Simulation summary

Q: What does PBEsol give for Mg3NiO4 (space group Pm-3m) (remark: not the ground state; doubtful)?
A: The maximum local spin moment is 0.373 Bohr magnetons.

Task: estimate the SCAN result for Zn3InScO6 (space group R3m).
Answer: harmonic mean of the directional hole effective masses 1.257 m₀

Task: estimate the GW (G0W0 from LDA) result for WS2 (space group P63/mmc) (+2.4% biaxial strain in the (0001) plane, other dimensions held).
Answer: calculated E_gap 1.26 eV
In experiments on unstrained WS2 (2H, P63/mmc), the band gap is 1.35 eV.

Q: What does PBEsol give for Ag2Cu3Al3 (space group C2/m) (at 2 GPa)?
A: The atomic volume is 13.9 Å³/atom.